{"compound": "monoclinic NdRe2Ge2", "space_group": "C2/m, monoclinic", "method": "PBEsol", "phonon contribution to the resistivity at room temperature along the best-conducting axis [μΩ cm]": 52.86, "resistivity anisotropy ρ_max/ρ_min": 5.85, "phonon-limited electrical resistivity at 77 K from the Ziman formula [μΩ cm]": 13.00, "phonon-limited temperature coefficient of resistivity α (300 K) [% per K]": 0.358, "electron momentum relaxation time at room temperature (Drude model) [fs]": 11.8, "PBEsol plasma energy [eV]": 2.33}
{"compound": "tetragonal Ag2MnGeS4", "space_group": "I-4, tetragonal", "method": "r2SCAN", "B0 [GPa]": 61}
{"compound": "orthorhombic nickel tellurite", "space_group": "Pnma, orthorhombic", "system": "start: r²SCAN", "method": "DFT (r2SCAN)", "band gap of the r2SCAN starting point for G0W0 [eV]": 2.17}
{"compound": "tetragonal YThCo4B4", "space_group": "P4/mmm, tetragonal", "system": "(001) face, ISPIN = 1", "method": "r2SCAN", "E_surf [J/m2]": 2.00}
{"compound": "rhombohedral GaAlAsP", "space_group": "R3m, rhombohedral", "method": "Boltzmann equation in the hybrid HSE06", "coherence fraction κC/κL at room temperature (HSE06, BTE) [%]": 0.15, "ratio of the largest to the smallest principal lattice thermal conductivity at room temperature calculated with the HSE06 hybrid functional": 1.13, "smallest eigenvalue of the HSE06 κl tensor at room temperature [W/mK]": 46.88, "mode-averaged phonon linewidth normalized by frequency at room temperature with the HSE06 hybrid functional [%]": 0.5, "HSE06-BTE ⟨κl⟩ at room temperature [W/mK]": 50.99}
{"compound": "Sc5Pb3", "space_group": "P63/mcm", "method": "r2SCAN", "density [g cm⁻³]": 7.24, "energy relative to the most stable decomposition products [meV per atom]": -71, "E_coh [eV atom⁻¹]": 4.16, "density of states at the Fermi level [per eV per atom]": 0.56}
{"compound": "Gd2Ni2Cl", "space_group": "P-6m2", "method": "r2SCAN+rVV10", "rigidity modulus [GPa]": 17, "Young's modulus of elasticity [GPa]": 47}
{"compound": "tetragonal Ta7Mo5", "space_group": "P4/mmm, tetragonal", "system": "(112) face", "method": "r2SCAN", "WF [eV]": 4.31}
{"compound": "cubic Ba3Ta4O12", "space_group": "Im-3m, cubic", "method": "r2SCAN", "rigidity modulus [GPa]": 120, "Young's modulus of elasticity [GPa]": 301}
{"compound": "face-centered cubic zirconium", "experiment": "Zr (P63/mmc): superconducting temperature = 0.546 K (magnetic)", "method": "anisotropic Eliashberg theory in r2SCAN", "r2SCAN superconducting critical temperature from the anisotropic Eliashberg equations [K]": 12.6}
{"compound": "Cu2GaAlTe4", "space_group": "I-4", "method": "r2SCAN+rVV10", "aa component of the lattice thermal conductivity tensor at room temperature (BTE with r2SCAN force constants) [W/mK]": 12.32, "lattice contribution to the thermal conductivity along b at room temperature (Boltzmann transport, r2SCAN meta-GGA) [W/mK]": 12.32, "c-axis lattice thermal conductivity at room temperature from the Boltzmann transport equation with r2SCAN [W/mK]": 12.09, "mean free path above which phonons carry half of the heat at room temperature (Boltzmann transport, r²SCAN) [nm]": 277.6, "average LTC at room temperature excluding isotope scattering, from r2SCAN Boltzmann transport calculations [W/mK]": 12.50, "4-phonon to total scattering rate ratio for heat-carrying modes (phonon BTE, r2SCAN, 300 K) [%]": 16.0}
{"compound": "Au2SnF8", "space_group": "P-1", "system": "temperature: 300", "method": "HSE06+D3", "lattice thermal conductivity (LTC) along the highest-LTC direction, HSE06-BTE, 300 K [W/mK]": 1.91, "average lattice thermal conductivity without isotope scattering at room temperature from the Boltzmann transport equation using HSE06 [W/mK]": 1.41, "four-phonon scattering rate normalized to the total rate for heat-carrying phonons at room temperature (BTE at the HSE06 level) [%]": 32.3, "MFP below which phonons contribute 50% of κ_lat at room temperature (HSE06, BTE) [nm]": 6.9, "lattice contribution to the a-axis thermal conductivity at room temperature (HSE06 + BTE) [W/mK]": 1.74, "HSE06 phonon thermal conductivity in the b direction at room temperature from Boltzmann transport theory [W/mK]": 1.02}
{"compound": "tetragonal AgAlSiTe4", "space_group": "I-4, tetragonal", "method": "HSE06", "theoretical band gap [eV]": 1.79}
{"compound": "double perovskite LiLa2MoO6", "method": "Meep, on r2SCAN+U with the gap of HSE06", "WGP extinction ratio at 248 nm [dB]": 17.7, "wire-grid polarizer transmittance at 248 nm [%]": 56}
{"compound": "orthorhombic silver indium sulfide", "space_group": "Pna2_1, orthorhombic", "system": "(120) face", "method": "r2SCAN+rVV10", "E_surf [J/m2]": 0.56}
{"compound": "M'-lutetium tantalate", "space_group": "P2/c, monoclinic", "method": "HSE06", "theoretical band gap [eV]": 5.75}
{"compound": "cubic cadmium indium sulfide", "space_group": "Fd-3m, cubic", "method": "r2SCAN+rVV10", "rigidity modulus [GPa]": 24, "Young's modulus of elasticity [GPa]": 65}
{"compound": "wurtzite MgS", "space_group": "P63mc", "method": "r2SCAN+rVV10", "magnetic moment per atom [Bohr magnetons per atom]": 0.00}
{"compound": "monoclinic Th2Cu7Ga3", "space_group": "P2/m, monoclinic", "method": "r2SCAN", "magnetic moment per atom [Bohr magnetons per atom]": 0.00}
{"compound": "cubic Sc4Ga2O", "space_group": "Fd-3m, cubic", "method": "r2SCAN", "largest local moment [Bohr magnetons]": 0.26, "saturation magnetic polarisation Js [T]": 0.17, "absolute DOS spin polarization at EF [%]": 18, "energy of the lowest non-ferromagnetic order relative to the ferromagnetic state [meV per magnetic atom]": 10}
{"compound": "Ta2V2C3", "space_group": "C2/m", "method": "r2SCAN", "line resistivity at 8 nm linewidth and 300 K (square cross-section, r2SCAN) [μΩ cm]": 36.4}
{"compound": "orthorhombic CsMgScSe3", "space_group": "Cmcm, orthorhombic", "method": "r2SCAN", "B0 [GPa]": 27}
{"compound": "tetragonal La2CuBi4", "space_group": "P-4m2, tetragonal", "method": "r2SCAN+rVV10", "atomic volume [Å³ per atom]": 29.6}
{"compound": "monoclinic SrGe(PO4)2", "space_group": "C2/m, monoclinic", "method": "r2SCAN", "B0 [GPa]": 87}
{"compound": "chalcopyrite cadmium germanium phosphide", "system": "(102) face", "method": "r2SCAN+rVV10", "E_surf [J/m2]": 0.88}
{"compound": "monoclinic Mg2Ni2Ga", "space_group": "C2/c, monoclinic", "method": "G₀W₀@r2SCAN", "hot-electron lifetime at 2 eV (G0W0) [fs]": 6.6, "G₀W₀ IMFP for 2 eV electrons [nm]": 4.8, "G₀W₀ IMFP for 5 eV electrons [nm]": 1.6, "hot-hole lifetime at 2 eV (G0W0) [fs]": 3.6, "G0W0 hole inelastic mean free path at 2 eV [nm]": 0.4}
{"compound": "tetragonal BeZnSi2P4", "space_group": "I-42m, tetragonal", "system": "temperature: 300", "method": "derived from AMSET without the carriers' screening of phonons (r2SCAN's bands fitted to HSE06's, with spin-orbit coupling), and from the phonons' Boltzmann equation (r2SCAN)", "n-type zT_max at 600 K with κ_lat extrapolated from 300 K": 0.0922}
{"compound": "orthorhombic Mg2InPN4", "space_group": "Pmn2_1, orthorhombic", "method": "HSE06", "theoretical band gap [eV]": 3.27}
{"compound": "PbSnO3", "space_group": "R-3", "experiment": "PbSnO3 (phase not stated): density = 8.1 g/cm³; PbSnO3 (Fd-3m): band gap = 2.8 eV (powder, UV-vis diffuse reflectance)", "method": "HSE06+D3", "theoretical Eg (direct) [eV]": 4.26, "density [g cm⁻³]": 7.70}
{"compound": "La4BiTe7", "space_group": "P-42m", "method": "r2SCAN+rVV10", "density [g cm⁻³]": 7.18, "energy relative to the most stable decomposition products [meV per atom]": 19, "E_coh [eV atom⁻¹]": 4.67, "density of states at the Fermi level [per eV per atom]": 0.16}
{"compound": "α-strontium pyrovanadate", "space_group": "P-1, triclinic", "method": "r2SCAN", "ε(0)": 10.5}
{"compound": "orthorhombic Zr5Ge2Sb2", "space_group": "Cmcm, orthorhombic", "method": "r2SCAN+rVV10", "rigidity modulus [GPa]": 81, "Young's modulus of elasticity [GPa]": 200}